Calculated properties

[r2SCAN] rhombohedral Hf2Co3InSn in R3m, rhombohedral: bulk modulus = 130 GPa
[r2SCAN] tetragonal niobium phosphide in I41md, tetragonal: bulk modulus = 195 GPa [experiment: bulk modulus 207 GPa (synchrotron XRD in a diamond anvil cell)]
[r2SCAN] chalcopyrite zinc germanium arsenide: bulk modulus = 70 GPa
[r2SCAN] orthorhombic NaAu2Tl in Pmma, orthorhombic: bulk modulus = 42 GPa
[r2SCAN] monoclinic Ca4ZnSi7 in C2, monoclinic: bulk modulus = 66 GPa
[r2SCAN] hexagonal sodium iodide in P63/mmc, hexagonal: bulk modulus = 17 GPa [experiment: NaI (Fm-3m): bulk modulus 16.1 GPa (295 K, average of room-temperature measurements in Landolt-Börnstein)]
[r²SCAN+rVV10] orthorhombic Ga5P3Se3 in Pmc21, orthorhombic: bulk modulus = 60 GPa
[r²SCAN+rVV10] monoclinic BaAs2O6 in C2, monoclinic: bulk modulus = 58 GPa
[PBEsol] MgNi4H4 in I4/m: bulk modulus = 148 GPa
[r²SCAN+rVV10] trigonal ordered Cd0.5Zn0.5HfN2 in P3m1, trigonal: bulk modulus = 194 GPa
[r2SCAN] orthorhombic silver metagermanate in P212121, orthorhombic: bulk modulus = 89 GPa
[r²SCAN+D4] trigonal Sc2HfC2 in P-3m1, trigonal: bulk modulus = 113 GPa